Formula  Space group  Functional  Result  experiment
CsMn4AsTe3  Amm2  HSE06  calculated direct gap Eg^dir 2.06 eV; calculated band gap with SOC 2.04 eV  -
CsP2N3F2  P4_332  HSEsol  calculated direct gap Eg^dir 5.24 eV; density 3.30 g/cm3; energy above the convex hull of competing phases 27 meV per atom  -
FeAlO3  P2/c  r2SCAN+U  calculated direct gap Eg^dir 2.50 eV  -
Mg4CoFe10O20  C2/c  r2SCAN+U  calculated direct gap Eg^dir 2.18 eV  -
Nb2V5O10  P-1  HSE06  calculated direct gap Eg^dir 1.57 eV  -
Bi2GeS5  C2/m  r2SCAN+rVV10  calculated direct gap Eg^dir 0.97 eV  -
GeSe  R-3m  r2SCAN+rVV10  calculated direct gap Eg^dir 0.27 eV  GeSe (orthorhombic layered, Pnma): smallest direct gap = 1.21 eV (300 K, photoreflectance)
BaTcO3  P6_3mc  HSE06  calculated direct gap Eg^dir 2.76 eV  -
CeMnInCl6  P42nm  r2SCAN+U  calculated direct gap Eg^dir 2.02 eV  -
ZnAl2SnAs4  I-42m  HSE06  calculated direct gap Eg^dir 1.62 eV  -
Cd2CoO4  Fd-3m  r2SCAN+U  calculated direct gap Eg^dir 1.15 eV  -
Zn5Se4S  R3m  HSE06  calculated direct gap Eg^dir 2.50 eV; calculated band gap with SOC 2.36 eV  ZnS0.2Se0.8 (P63mc): band gap = 2.84 eV (nanostructure, UV-vis absorption edge)
Al6MoO12  R-3  HSE06  calculated direct gap Eg^dir 3.70 eV; density 4.46 g/cm3; energy above the convex hull of competing phases 79 meV per atom  -
Ag3NiNbO5  P-1  r2SCAN+U  calculated direct gap Eg^dir 1.52 eV  -
GeTcO4  I4_1md  HSE06  calculated direct gap Eg^dir 2.16 eV  -
GaGeAs2  Cm  HSE06  calculated direct gap Eg^dir 1.33 eV  -